* YInGe2O7 (#5): PBEsol static dielectric constant κ 11.7
* monoclinic HfO2 (P21/c), +3% shear strain between [100] and [010]: PBEsol static dielectric constant κ 18.5 [measured: unstrained HfO2 (monoclinic, P21/c): static permittivity 17]
* Sr2TlInCl6 (#146): PBEsol static dielectric constant κ 11.4
* ordered Mg0.5Zn0.5BeSeS (#3): PBEsol+U static dielectric constant κ 8.3
* MgAg2SnS4 (#82): PBEsol (remark: doubtful) static dielectric constant κ 9.9
* LiCd2InSe2S2 (#42): PBEsol (remark: doubtful) static dielectric constant κ 9.5
* cubic perovskite CsYbCl3, +1.6% strain applied along the [110] axis: r²SCAN (remark: doubtful) static dielectric constant κ 10.1
* LiAgAl2S4 (I-4): PBEsol static dielectric constant κ 7.6
* zinc hexafluorosilicate (ZnSiF6) (#225): PBEsol static dielectric constant κ 5.7
* SrClI (P4/nmm): r²SCAN+D3(BJ) static dielectric constant κ 10.0
* ordered MgSi0.5Ge0.5P0.5Sb1.5 (#1): r²SCAN+D3(BJ) (remark: doubtful) static dielectric constant κ 13.1
* Rb2LiAgThO4 (#8): PBEsol static dielectric constant κ 12.3
* 9R-zinc sulfide: SG4 static dielectric constant κ 8.9 [measured: ZnS (ZnS type): static permittivity 8.3]
* SrCd5Se6 (#12): r²SCAN (remark: doubtful) static dielectric constant κ 44.1
* Li2HfWO6 (#148): PBEsol static dielectric constant κ 64.5
* ZnBeSe2 (#122), [110]–[001] shear strain: +4.5%: r²SCAN+D3(BJ) static dielectric constant κ 8.5
* NaCa2InCl6 (#146): r²SCAN static dielectric constant κ 10.4
* rutile GeO2 (P42/mnm), +5.4% shear strain between [001] and [100]: r²SCAN static dielectric constant κ 13.2 [measured: unstrained GeO2 (P42/mnm): static permittivity 14.5 (single crystal, in the basal plane, infrared reflectance)]
* ordered Ga0.5Al0.5BN2 (#160): PBEsol static dielectric constant κ 10.2
* Ag2InBS4 (#82), biaxial ε_∥ = +2%, (001) plane: r²SCAN static dielectric constant κ 10.3
* Ba2LiO2Br (#166), in the Sr2LiO2Br lattice: PBEsol static dielectric constant κ 8.8
* BeMg3S4 (#8): r²SCAN static dielectric constant κ 7.1
* scandium niobate (ScNbO4) (#88): PBEsol static dielectric constant κ 39.1
* La4N2S3 (#15), -1.5% strain applied along the [010] axis: PBEsol static dielectric constant κ 21.0
* AgAl3As2Te2 (#115), biaxial ε_∥ = -0.8%, (100) plane: PBEsol (remark: doubtful) static dielectric constant κ 11.3
* ordered AlP0.2As0.4Sb0.4 (#44): PBEsol (remark: doubtful) static dielectric constant κ 12.4
* Na2RaSnSe4 (#121): r²SCAN static dielectric constant κ 10.1
* ZnAlSbTe (#160), -2% strain applied along the [1-100] axis: r²SCAN static dielectric constant κ 11.1
* Cd2InPN4 (#31), in the Mg2InPN4 lattice: PBEsol (remark: doubtful) static dielectric constant κ 10.2
* Na2PdH6 (#225), +1% strain applied along the [001] axis: r²SCAN+D3(BJ) static dielectric constant κ 6.7
* ordered Ba0.5Sr0.5SO4 (#148), in the BaSrSe2O8 lattice: r²SCAN static dielectric constant κ 10.5
* RbO2Cl (Cmcm), on the lattice of KO2Cl: r²SCAN static dielectric constant κ 5.1